Simulation summary

Q: What does GFN1-xTB (tight binding) give for ordered Ge₀.₃Si₀.₇ [R3m] (at a pressure of 6 GPa)?
A: The V/N is 21.2 Å³/atom.

Q: What does DFT (r2SCAN) give for Lu3GaO6 [R3]?
A: The average electron effective mass is 0.39 mₑ.

Q: What does DFT-PBEsol give for TaZr₂Si₃C₆ [P3m1]?
A: The density ρ is 5.641 g/cm3, the mean nearest-neighbor separation is 1.976 Å, the unit-cell parameter a is 3.261 Å, the c lattice constant is 16.62 Å and the ⟨d_NN⟩ (Zr site, 4-fold coordination) is 2.132 Å.

Q: What does DFT-PBEsol give for beta-Mg3As2 [P-3m1]?
A: The hole eff. mass (directional harmonic avg.) is 0.165 mₑ, the modulus of rigidity (Hill average) is 25.90 GPa, the Hill-averaged Young's modulus is 67.46 GPa, the elastic modulus C11 is 101.8 GPa and the elastic modulus C12 is 48.55 GPa.

Q: What does DFT-PBEsol give for Mn₃Co₆Ga₂Si [I4/mmm] ((001)-plane biaxial strain: -0.5%)?
A: The V/N is 11.0 Å³/atom.

Q: What does GW (G0W0 from LDA) give for ordered Ti₀.₅Zr₀.₅O₂ [Cmmm]?
A: The theoretical lowest direct band-gap energy E_dir is 3.827 eV.
When Ti0.5Zr0.5O2 (alloy, Pbcn) is measured, the band gap is 3.65 eV (diffuse reflectance at room temperature).

Q: What does PBEsol+D3(BJ) give for B32 LiAl?
A: The E_f is -0.18 eV per atom.
Experiment gives LiAl (Fd-3m) a formation enthalpy of -48.6 kJ/mol, or -0.252 eV/atom (experimental value quoted from Barin's thermochemical tables).

Task: estimate the PW91 result for KCuH₂O₂ [C2] (at a pressure of 10 GPa).
Answer: V/N 10.5 Å³/atom